PdSnTh [F-43m, No. 216]
functional: SevenNet-l3i5 (machine-learned potential)
remark: without LO-TO splitting
highest phonon wavenumber at q = 0 (without LO–TO splitting): 131 cm^-1

NaAlSi [P4/nmm]
functional: r2SCAN meta-GGA
remark: without LO-TO splitting
highest phonon wavenumber at q = 0 (without LO–TO splitting): 414 cm^-1

B2 RhAl [Pm-3m], at 6 GPa
functional: PET-OMAD-S (machine-learned potential)
remark: without LO-TO splitting
highest phonon wavenumber at q = 0 (without LO–TO splitting): 300 cm^-1

rhombohedral graphite (C) [R-3m, No. 166], (0001) in-plane biaxial strain of -2%
functional: GFN1-xTB (tight binding)
remark: without LO-TO splitting
highest phonon wavenumber at q = 0 (without LO–TO splitting): 1631 cm^-1
expt.: unstrained C (diamond, Fd-3m): highest zone-centre phonon 1332 cm⁻¹ (single crystal, T2g, Raman)

zinc blende CW
functional: DFT (PBEsol)
remark: without LO-TO splitting
highest phonon wavenumber at q = 0 (without LO–TO splitting): 630 cm^-1

SiSn [Pmma, No. 51]
functional: GFN1-xTB (tight binding)
remark: without LO-TO splitting
highest phonon wavenumber at q = 0 (without LO–TO splitting): 461 cm^-1

Li2TiMoO6 [R-3], on the lattice of Li2HfMoO6
functional: DFT-LDA
remark: without LO-TO splitting
highest phonon wavenumber at q = 0 (without LO–TO splitting): 832 cm^-1

NbFeSb [F-43m]
functional: PET-OMat-S (machine-learned potential)
remark: without LO-TO splitting
highest phonon wavenumber at q = 0 (without LO–TO splitting): 268 cm^-1

hexagonal-diamond Ge [P63/mmc], +1.2% biaxial strain in the (0001) plane
functional: DFT (PBEsol)
remark: without LO-TO splitting
highest phonon wavenumber at q = 0 (without LO–TO splitting): 286 cm^-1
expt.: unstrained Ge (4-layer polytype, P63/mmc): highest zone-centre phonon 299 cm⁻¹ (powder, Raman)

AlCu2InO4 [P-3m1]
functional: DFT (PBE)
remark: without LO-TO splitting
highest phonon wavenumber at q = 0 (without LO–TO splitting): 718 cm^-1

hcp Re [P63/mmc]
functional: rev-vdW-DF2
remark: without LO-TO splitting
highest phonon wavenumber at q = 0 (without LO–TO splitting): 113 cm^-1

CVZr2 [P63/mmc, No. 194]
functional: SevenNet-0 (machine-learned potential)
remark: without LO-TO splitting
highest phonon wavenumber at q = 0 (without LO–TO splitting): 565 cm^-1

AlNi2Ru [Fm-3m, No. 225]
functional: PET-OMat-S (machine-learned potential)
remark: without LO-TO splitting
highest phonon wavenumber at q = 0 (without LO–TO splitting): 281 cm^-1

CoFe2Mn [P4/mmm, No. 123]
functional: DFT-LDA
remark: without LO-TO splitting
highest phonon wavenumber at q = 0 (without LO–TO splitting): 226 cm^-1

Hf2Si3C3Sn2 [R3m]
functional: MACE-MPA-0 (machine-learned potential)
remark: without LO-TO splitting
highest phonon wavenumber at q = 0 (without LO–TO splitting): 765 cm^-1

C2Nb3 [Pnma, No. 62]
functional: MACE-MPA-0 (machine-learned potential)
remark: without LO-TO splitting
highest phonon wavenumber at q = 0 (without LO–TO splitting): 518 cm^-1

AlAs2Ga2P [P3m1, No. 156], (11-20) in-plane biaxial strain of +1.5%, no out-of-plane cell relaxation
functional: DFT (PBEsol)
remark: without LO-TO splitting
highest phonon wavenumber at q = 0 (without LO–TO splitting): 398 cm^-1

AsBInN [P3m1, No. 156]
functional: DFT (PBE)
remark: without LO-TO splitting
highest phonon wavenumber at q = 0 (without LO–TO splitting): 887 cm^-1

MoSn2 [P6222, No. 180], (0001) in-plane biaxial strain of +1.6%
functional: DFT (PBE)
remark: without LO-TO splitting
highest phonon wavenumber at q = 0 (without LO–TO splitting): 197 cm^-1

SnTiN2 [R-3m]
functional: DFT-LDA
remark: without LO-TO splitting
highest phonon wavenumber at q = 0 (without LO–TO splitting): 519 cm^-1

AuScZn2 [Fm-3m, No. 225], lattice fixed to that of AuAgZn2
functional: revPBE
remark: without LO-TO splitting
highest phonon wavenumber at q = 0 (without LO–TO splitting): 259 cm^-1

N2SiZn [R3m, No. 160], (0001) in-plane biaxial strain of -1.6%
functional: PET-OMAD-S (machine-learned potential)
remark: without LO-TO splitting
highest phonon wavenumber at q = 0 (without LO–TO splitting): 1010 cm^-1

NiPdSi2 [Pmn21, No. 31]
functional: MACE-MPA-0 (machine-learned potential)
remark: without LO-TO splitting
highest phonon wavenumber at q = 0 (without LO–TO splitting): 380 cm^-1

TaW [Cmmm, No. 65], ε_[100] = -1.5%, uniaxial
functional: PET-OMAD-S (machine-learned potential)
remark: without LO-TO splitting
highest phonon wavenumber at q = 0 (without LO–TO splitting): 197 cm^-1

B1 CsI, (001) in-plane biaxial strain of -3%
functional: DFT (PBEsol)
remark: without LO-TO splitting
highest phonon wavenumber at q = 0 (without LO–TO splitting): 78 cm^-1
expt.: unstrained CsI (Pm-3m): highest zone-centre phonon 63.7 cm⁻¹ (give or take 1.7)

Ag2Ba2BiP [P-6m2, No. 187]
functional: DFT (PBEsol)
remark: without LO-TO splitting
highest phonon wavenumber at q = 0 (without LO–TO splitting): 166 cm^-1

HgZnTe2 [R3m]
functional: DFT (PBEsol)
remark: without LO-TO splitting
highest phonon wavenumber at q = 0 (without LO–TO splitting): 174 cm^-1

CrNbO2S2 [Cmmm, No. 65]
functional: MACE-MPA-0 (machine-learned potential)
remark: without LO-TO splitting
highest phonon wavenumber at q = 0 (without LO–TO splitting): 698 cm^-1

NiSn2Zn [P-3m1, No. 164], (0001) in-plane biaxial strain of -2%
functional: DFT-LDA
remark: without LO-TO splitting
highest phonon wavenumber at q = 0 (without LO–TO splitting): 237 cm^-1

L12 Co3Ta
functional: DFT (PBEsol)
remark: without LO-TO splitting
highest phonon wavenumber at q = 0 (without LO–TO splitting): 266 cm^-1

MgCu2 [Fd-3m]
functional: SevenNet-0 (machine-learned potential)
remark: without LO-TO splitting
highest phonon wavenumber at q = 0 (without LO–TO splitting): 285 cm^-1

CuGaO4Si [Cc, No. 9]
functional: r2SCAN meta-GGA
remark: without LO-TO splitting
highest phonon wavenumber at q = 0 (without LO–TO splitting): 1006 cm^-1